Calculated properties

monoclinic SnBr2I2 in C2/c, No. 15 / SevenNet-0+D3(BJ) (machine-learned potential) / lowest zone-center optical phonon frequency (negative if imaginary): 20.54 1/cm
Ga5Si in P-62m, on the lattice of Al5Si / DFT (r2SCAN) / average nearest-neighbour interatomic distance: 2.779 angstrom / mean Ga-site bond distance (CN = 12): 2.805 angstrom
orthorhombic Ag3Zr2Ge in Pmm2, No. 25 / DFT-PBEsol / θD from the mean sound velocity: 277.2 K
orthorhombic InScO3 in Pna21, No. 33 / MACE-MPA-0+D3(BJ) (machine-learned potential) / θD from the mean sound velocity: 527.8 K
hexagonal MgBaPH in P63mc, No. 186 / PET-OMat-S+D3(BJ) (machine-learned potential) / lowest zone-center optical phonon frequency (negative if imaginary): 67.52 1/cm
orthorhombic HfMgN2 in Pnma, No. 62 / hybrid DFT (HSE06) / theoretical band gap: 2.67 eV
tetragonal Cu2NbHfSi4 in P4mm, No. 99, keeping the TiNbCu2Si4 lattice / DFT (r2SCAN) / electron-phonon resistivity at 300 K: 18.6 micro-ohm cm
tetragonal ordered ZrRhAs0.5P0.5 in P-4m2, No. 115 / DFT (r2SCAN) / lowest zone-center optical phonon frequency (negative if imaginary): 132.3 1/cm / orientationally averaged electronic relative permittivity εr,∞: 15.07 / orientationally averaged refractive index in the long-wavelength limit: 3.882
zinc-blende InSb in F-43m / DFT-PBEsol (remark: without LO-TO splitting) / highest optical phonon frequency at Γ: 173 1/cm; vs observed: highest zone-centre phonon 180 cm⁻¹ (zinc blende, Raman spectroscopy)
BaSb2O6 in P4/mmm, -1% biaxial strain in the (001) plane / DFT (r2SCAN) (remark: without LO-TO splitting) / highest optical phonon frequency at Γ: 926 1/cm
Ga2BSb3 in P3m1 / DFT (LDA) / D(E) averaged from about 0.2 eV below to about 0.2 eV above EF: 0.041 states/eV per atom
TiMo2Si2C5 in R3m, +1% biaxial strain in the (0001) plane / DFT-PBEsol / average volume per atom: 11.8 Å³ per atom
monoclinic BiSbSTe2 in P2/m, No. 10 / r²SCAN+D3(BJ) / formation energy per atom: -0.29 eV per atom
rhombohedral Ba4As2HBr in R-3m, No. 166, under biaxial strain of -1.5% in the (0001) plane / SevenNet-0 (machine-learned potential) (remark: doubtful: it relaxed to a cell whose proportions differ from the given one's by over 8%) / lowest zone-center optical phonon frequency (negative if imaginary): 33.20 1/cm
hexagonal Ti2Hf in P-6m2, No. 187 / DFT (r2SCAN) / average volume per atom: 18.7 Å³ per atom
rhombohedral Pb2ScLiO6 in R3, No. 146 / DFT (r2SCAN) / average volume per atom: 12.6 Å³ per atom
rhombohedral In4Ca2S7O in R3m, No. 160 / DFT-PBEsol / formation energy per atom: -1.09 eV per atom
Ag2CuAl in Pmmm / DFT (LDA) / formation energy per atom: -0.05 eV per atom
trigonal MnTiTe4 in P-3m1, No. 164, at 1 GPa / rVV10 / D(E) averaged from about 0.2 eV below to about 0.2 eV above EF: 0.613 states/eV per atom / spin polarization near the Fermi level: -18.32 % / largest on-site spin moment: 2.952 μB
AlIr2Sn2 in P-3m1 / DFT-PBEsol / average volume per atom: 18.0 Å³ per atom
monoclinic Pt5Rh in C2/m, No. 12, +3.6% uniaxial deformation along [100] / SevenNet-0 (machine-learned potential) (remark: without LO-TO splitting) / highest optical phonon frequency at Γ: 168 1/cm
monoclinic HgPbBaO2Br2 in Cm, No. 8 / DFT (r2SCAN) (remark: doubtful) / hole effective mass (harmonic mean over directions): 2.378 m_e
rhombohedral WNiF6 in R-3, No. 148 / HSEsol / theoretical smallest direct gap: 2.022 eV / largest on-site spin moment: 1.770 μB
monoclinic InTlRb2O4 in P2/m, No. 10 / DFT-PBEsol (remark: without LO-TO splitting) / highest optical phonon frequency at Γ: 448 1/cm
orthorhombic InCd2LiTe2Se2 in Fmm2, No. 42 / DFT-PBEsol (remark: doubtful) / low-frequency dielectric constant: 10.7
SrAgIn2Ge in I4mm / PET-MAD-S 1.6 (machine-learned potential) / formation energy per atom: -0.43 eV per atom
rhombohedral Cd5Be3S8 in R3m, No. 160 / DFT-PBEsol / hole effective mass (harmonic mean over directions): 0.446 m_e / G_Hill: 22.32 GPa / Young's modulus (Voigt–Reuss–Hill average): 60.25 GPa / elastic stiffness constant C11: 88.85 GPa / elastic stiffness constant C12: 46.73 GPa
orthorhombic InAl3AsBi3 in Amm2, No. 38 / HISS / theoretical smallest direct gap: 0.460 eV
Zr2ReRh in P4/mmm / GAM / D(E) averaged from about 0.2 eV below to about 0.2 eV above EF: 0.343 states/eV per atom
C2ClNO in P-1, at 3 GPa / rVV10 (remark: without LO-TO splitting) / highest optical phonon frequency at Γ: 2230 1/cm
trigonal TiSi5C6 in P3m1, No. 156 / DFT-PBEsol / hole effective mass (harmonic mean over directions): 0.779 m_e / G_Hill: 85.59 GPa / Young's modulus (Voigt–Reuss–Hill average): 226.1 GPa / elastic stiffness constant C11: 442.3 GPa / elastic stiffness constant C12: 112.8 GPa
orthorhombic InPS3 in Immm, No. 71 / DFT-PBEsol / formation energy per atom: -0.27 eV per atom